First-principles data

compound	space group	observed	method	mean atomic volume [Å³/atom]
Al2SrO4	C2	Al2SrO4 (P21): volume 13.71 Å³/atom (diffraction)	r2SCAN	14
AlIr5Hf2B2	P4/mbm	-	PBE	14